DFT-PBEsol predicts that monoclinic HfZrTi₂O₈ [Cm] (-0.8% biaxial strain in the (001) plane) has a theoretical energy band gap of 2.7 eV. DFT-HSE06 gives hexagonal AuInO₂ [P6₃/mmc] (on the lattice of AuBiO2) (remark: doubtful) a theoretical energy band gap of 0.6 eV. WC gives trigonal InYAl₂N₄ [P3m1] (-3% biaxial strain in the (0001) plane) a theoretical minimum direct energy gap of 1.245 eV. HSE06+D3(BJ) gives triclinic C₁₂H₁₂Br₄CuN₂ [P-1] (at 8 GPa) (remark: doubtful: the cell isn't fully relaxed) an average volume per atom of 9 A^3/atom. When C12H12Br4CuN2 (P-1) at ambient pressure is measured, the volume is 12.62 Å³/atom (120 K, diffraction). B1WC gives tetragonal V₂CoIrSi₂ [P-4m2] a theoretical minimum direct energy gap of 1.329 eV. r²SCAN+D3(BJ) predicts that orthorhombic LuSe₅ [Cmcm] (on the lattice of ScSe5) has a mean nearest-neighbor separation of 2.542 Å and an average distance from the Lu site to its 8 nearest neighbors of 2.811 Å. PBEsol+DMFT gives tetragonal TiMo₂Al₂ [P4/mbm] a largest lasting magnetic moment of any d shell in the paramagnetic regime of 0.082 Bohr magnetons, a max. instantaneous d moment of 1.721 Bohr magnetons and a QP mass enhancement of 1.144. rev-vdW-DF2 gives rhombohedral ScSiS₃ [R-3] a theoretical minimum direct energy gap of 1.305 eV. mBJ gives tetragonal InGa₄PSb₄ [I-4] a harmonic mean of the directional hole effective masses of 0.137 mₑ. SevenNet-l3i5 (machine-learned potential) predicts that tetragonal Co₂IrNi₃Ga₂ [P-4m2] has a C44 of 92.82 GPa, a Poisson's ratio (Voigt–Reuss–Hill average) of 0.358, a vL (polycrystal) of 4.934 km s⁻¹, a transverse wave speed cT in a polycrystalline solid of 2.317 km s⁻¹ and an elastic Debye temperature θD of 338.9 K. PET-MAD-S 1.6 (machine-learned potential) gives hexagonal ScAuSn [P-62m] an average volume per atom of 21 A^3/atom. Experimentally, ScAuSn (F-43m) has a volume of 22.04 Å³/atom (diffraction). GW (G0W0@r²SCAN) gives rhombohedral InSc₃N₄ [R3m] a theoretical energy band gap of 2.7 eV. DFT-r2SCAN predicts that trigonal GaB₅P₆ [P3m1] has a ΔHf of -0.3 eV/atom. DFT (LDA) predicts that trigonal HfTaSnS₆ [P3m1] has a near-Fermi-level density of states (DOS, window half-width ≈ 0.2 eV) of 0.256 states/eV per atom. WC gives orthorhombic Nb₂MoO₈ [Cmm2] an electron effective mass of 1.15 mₑ. DFT-PBEsol gives Hf2TiO [Cc] (remark: without LO-TO splitting) a highest-frequency Γ mode without LO–TO splitting of 485 cm^-1. DFT-r2SCAN gives monoclinic PtPdSi₂ [P2₁/m] (+1.2% biaxial strain in the (010) plane) an average volume per atom of 15 A^3/atom. r²SCAN+SOC gives trigonal CaRh₂S₆ [P-31m] a ΔHf of -0.7 eV/atom. DFT-PBEsol gives monoclinic Sn₃Ge₇Si₂ [Cm] (+1% biaxial strain in the (010) plane) a near-Fermi-level density of states (DOS, window half-width ≈ 0.4 eV) of 0.162 states/eV per atom, a strain energy per atom of 1.816 meV/atom and an average in-plane stress (tensile positive) of 1.140 GPa. DFT-HSE06 gives HgIrLi2 [I4/mmm] a theoretical energy band gap of 0.0 eV. vdW-DF-cx gives Ni5CuIn4 [P4/mmm] a near-Fermi-level density of states (DOS, window half-width ≈ 0.2 eV) of 0.498 states/eV per atom. LC-ωPBE predicts that HgMgTe2 [P3m1] has a theoretical energy band gap of 5.2 eV. DFT-HSE06 gives orthorhombic NbSiC₂ [Pmc2₁] a near-Fermi-level density of states (DOS, window half-width ≈ 0.2 eV) of 0.297 states/eV per atom. DFT-HSE06 gives InAsS4 [I-4] a min. optical phonon freq. at Γ (imag. as negative) of 72.82 cm^-1.